Task: estimate the DD-r²SCANH result for wolframite-type ScTaO4 (P2/c).
Answer: computed widest gap near the Fermi level 6.627 eV and computed gap between filled and empty levels 6.627 eV

Task: estimate the HSE06 result for an Ir atom occupying a Sr lattice site (Ir_{Sr}) (10-fold site) in palmierite-type Sr3V2O8 (1 in 6).
Answer: computed widest gap near the Fermi level 2.017 eV, computed gap between filled and empty levels 2.017 eV and net spin moment of the cell 3 μB
Experiment gives undoped Sr3V2O8 (R-3m) a band gap of 3.75 eV (powder, UV-vis diffuse reflectance).

Task: estimate the DD-RSH-CAM result for SrAgO2 (C2/m).
Answer: computed widest gap near the Fermi level 1.814 eV and computed gap between filled and empty levels 1.814 eV

Q: What does HSE06 give for Ba2AuO2Br (R-3m)?
A: The computed widest gap near the Fermi level is 3.550 eV and the computed gap between filled and empty levels is 3.550 eV.

Q: What does PBEsol give for pyrite-type SiN2?
A: The computed widest gap near the Fermi level is 5.102 eV and the computed gap between filled and empty levels is 5.102 eV.

Task: estimate the DD-RSH-CAM result for a Cl atom occupying a Br lattice site (ClBr) in Cs2LiIrBr6 (P-3m1) (1 in 18).
Answer: computed widest gap near the Fermi level 5.251 eV and computed gap between filled and empty levels 5.251 eV

Task: estimate the HISS result for ordered Sn0.0625Ge0.1875Si0.75 (Cm).
Answer: computed widest gap near the Fermi level 0.611 eV and computed gap between filled and empty levels 0.611 eV

Q: What does HSE06 give for a neutral H interstitial (H_{i}) in Sr3PbTe4 (Pmmm) (32-atom cell)?
A: The computed widest gap near the Fermi level is 1.180 eV, the computed gap between filled and empty levels is 1.180 eV, the net spin moment of the cell is 1 μB and the largest spin moment on one atom is 0.319 μB.

Q: What does PBEsol give for a Gd atom occupying a Ba lattice site (GdBa) in cubic BaZrO3 (Pm-3m) (12.5% Gd)?
A: The computed widest gap near the Fermi level is 3.328 eV and the computed gap between filled and empty levels is 0.000 eV.
Experimentally, undoped BaZrO3 (perovskite, Pm-3m) has a band gap of 5.0 eV (powder, optical spectroscopy).

Task: estimate the HSE06 result for a neutral Sn-on-Hg antisite defect (SnHg) in Cu2HgSnS2Se2 (C2) (32-atom cell).
Answer: computed widest gap near the Fermi level 0.447 eV and computed gap between filled and empty levels 0.447 eV

Task: estimate the HSE06 result for Zr substituting for Al in 2H-CuAlO2 (P63/mmc) (1 in 8).
Answer: computed widest gap near the Fermi level 2.796 eV and computed gap between filled and empty levels 0.000 eV

Q: What does HSE06 give for an Ag atom occupying a Ti lattice site (AgTi) in antiferrodistortive SrTiO3 (1 in 8)?
A: The computed widest gap near the Fermi level is 0.990 eV and the computed gap between filled and empty levels is 0.000 eV.
Measurements on undoped SrTiO3 (perovskite, I4/mcm) find a band gap of 3.26 eV (single crystal, 3 K, optical absorption).